{"formula": "carbonyl sulfide", "sg": "R3m", "xc": "rev-vdW-DF2", "volume per atom [Å3/atom]": 20.6}
{"formula": "NiAu3 intermetallic", "sg": "I4/mmm", "xc": "r2SCAN", "volume per atom [Å3/atom]": 15.8}
{"formula": "strontium dialuminate", "sg": "C2/c", "case": "+1% [010] uniaxial strain", "xc": "PBEsol", "volume per atom [Å3/atom]": 13.2, "experiment": "unstrained SrAl4O7 (C2/c): volume = 13.03 Å³/atom (diffraction)"}
{"formula": "mercury sulfide", "sg": "P42/mnm", "xc": "PET-OMAD-S (machine-learned potential)", "volume per atom [Å3/atom]": 26.6, "experiment": "HgS (F-43m): volume = 25.05 Å³/atom (diffraction)"}